First-principles data

| compound | space group | theory | formation energy from the elements [eV per atom] | measured |
|---|---|---|---|---|
| cubic As4S3 | P2_13, #198 | r²SCAN+rVV10 | -0.11 | - |
| CO2 phase III | - | rev-vdW-DF2 | -1.36 | - |
| rhombohedral Ni4MnO5 | R-3m, #166 | r²SCAN+U | -1.38 | - |
| LiNb2O4 | P-3m1 | r²SCAN | -2.53 | - |
| monoclinic Sr3DyO4 | C2/m, #12 | r²SCAN+rVV10 | -3.06 | - |
| orthorhombic SrFe2OS2 | Pmmn, #59 | r²SCAN | -1.50 | - |
| Li3Zr4Ni4In3Pb | R3m | HSE | -0.47 | - |
| face-centered cubic Ag | - | r²SCAN | 0.00 | - |
| AgInTe2 | I-42d | r²SCAN+rVV10 | -0.33 | formation enthalpy = -115 kJ/mol (at 298 K, by electromotive force measurements) |
| tetragonal Ba2SiAs4 | I-42d, #122 | r²SCAN | -0.91 | - |
| hexagonal PbSb | P6_3/mmc, #194 | DFT-LDA | 0.09 | - |
| SnC2Sb3 | P3m1 | GGA-PBEsol | 0.04 | - |
| AgNbO3 | C2/m | r²SCAN | -2.10 | - |
| tetragonal Ag2GeO3 | P4_2/n, #86 | r²SCAN+rVV10 | -0.95 | - |
| NaW2SbO8 | C2 | r²SCAN+rVV10 | -2.13 | - |
| triclinic Cu2In2SnS5 | P1, #1 | optB86b-vdW | -0.49 | - |
| monoclinic MoO3 | P2_1, #4 | r²SCAN+U | -1.89 | MoO3 (Pnma): formation enthalpy = -1.954 eV/atom |
| VWO4 | C2/m | r²SCAN+U | -2.28 | - |
| orthorhombic InSi2P | Pnnm, #58 | r²SCAN+rVV10 | -0.12 | - |
| orthorhombic MoRuIrB6 | Ama2, #40 | r²SCAN | -0.32 | - |
| orthorhombic K5Cu3O4 | Cmc2_1, #36 | r²SCAN+U | -1.16 | - |
| triclinic YZr5O12 | P1, #1 | r²SCAN | -3.58 | - |
| monoclinic Pb2CrVO7F | P2_1, #4 | r²SCAN+U | -1.98 | - |
| cubic Ta3Ir4In2Sb3 | P-43m, #215 | r²SCAN+rVV10 | -0.49 | - |
| orthorhombic Sr2YN2 | Pmmn, #59 | r²SCAN | -1.09 | - |
| MgZn2P2 | Fdd2 | r²SCAN+rVV10 | -0.37 | - |
| Ga8Bi3Sb5 | P1 | r²SCAN+rVV10 | -0.12 | - |
| monoclinic MnFe3(PO4)4 | Pc, #7 | r²SCAN+U | -2.23 | - |
| orthorhombic Y3AlPo6 | Cmc2_1, #36 | HSEsol | -1.06 | - |
| tetragonal Ca2HfZrN4 | I-4m2, #119 | r²SCAN | -1.69 | - |
| orthorhombic Ca6C3N2 | Ibca, #73 | HSE | -0.18 | - |
| orthorhombic AgGaTe2 | Pna2_1, #33 | HSE | -0.40 | AgGaTe2 (I-42d): formation enthalpy = -140.2 kJ/mol, or -0.3633 eV/atom |